Calculated properties

Rh3Ni3Ru2Al8 (P4/mmm), +1% biaxial strain parallel to (001), zero out-of-plane strain by v2-sregTM => mean density of states in a window of roughly ±0.4 eV centred on EF 0.352 states/eV per atom
CeIr3 (R-3m) by BEEF-vdW => mean density of states in a window of roughly ±0.4 eV centred on EF 1.909 states/eV per atom
HfTiZr2Ta4Ge4 (P4mm), +1% [100] uniaxial strain by OFR2 => mean density of states in a window of roughly ±0.4 eV centred on EF 0.530 states/eV per atom
W3MoSe4Te4 (Pm), biaxially strained by -1.5% in the (001) plane by r2SCAN+rVV10 => mean density of states in a window of roughly ±0.4 eV centred on EF 0.247 states/eV per atom
MoFeGa (Imm2), ++− spin pattern by mBEEF => mean density of states in a window of roughly ±0.4 eV centred on EF 0.508 states/eV per atom, spin polarization near the Fermi level 0.30 %, largest atomic spin magnetic moment 1.733 μB
Fe6C3N2 (R-3m), under 2 GPa pressure by r²SCAN => mean density of states in a window of roughly ±0.4 eV centred on EF 0.792 states/eV per atom
Sc4CoRu3C8 (I-42m) by GGA-PBEsol => mean density of states in a window of roughly ±0.4 eV centred on EF 0.434 states/eV per atom
Sr4Mg4SnSb3 (Pm) by LDA => mean density of states in a window of roughly ±0.4 eV centred on EF 0.436 states/eV per atom
AsTe (C2/c), at 3 GPa by rev-vdW-DF2 => mean density of states in a window of roughly ±0.4 eV centred on EF 0.338 states/eV per atom
FeBiO4 (I41/a), under 3 GPa pressure by HSE06 (remark: doubtful: the run may have ended in a false, metastable or unconverged electronic or spin state) => mean density of states in a window of roughly ±0.4 eV centred on EF 0.100 states/eV per atom, spin polarization near the Fermi level -38.06 %, largest atomic spin magnetic moment 3.087 μB
PuB12 (Fm-3m), +1% [001] uniaxial strain by PBEsol+SOC => mean density of states in a window of roughly ±0.4 eV centred on EF 0.266 states/eV per atom, largest atomic spin magnetic moment 3.773 μB, max. abs. orbital moment on a single atom 1.505 μB
V4CoNi3Si4 (Pmm2), under 6 GPa pressure by HISS => mean density of states in a window of roughly ±0.4 eV centred on EF 0.260 states/eV per atom
Se (Cmme), under 3 GPa pressure by rVV10 => mean density of states in a window of roughly ±0.4 eV centred on EF 0.314 states/eV per atom
Fe3Se4 (Fd-3m) by GGA-PBEsol (remark: not the ground state) => mean density of states in a window of roughly ±0.4 eV centred on EF 1.245 states/eV per atom, spin polarization near the Fermi level -58.42 %
ZrMo2SnS8 (P2/m), under 4 GPa pressure by r²SCAN => mean density of states in a window of roughly ±0.4 eV centred on EF 0.295 states/eV per atom
Sr2FeWO6 (Fm-3m), FM by GGA-PBEsol (remark: doubtful) => mean density of states in a window of roughly ±0.4 eV centred on EF 0.415 states/eV per atom, spin polarization near the Fermi level -20.40 %, largest atomic spin magnetic moment 1.634 μB; vs expt.: Sr2FeWO6 (P21/c): ordered moment = 3.86 μB (for Fe, 10 K, neutron powder diffraction)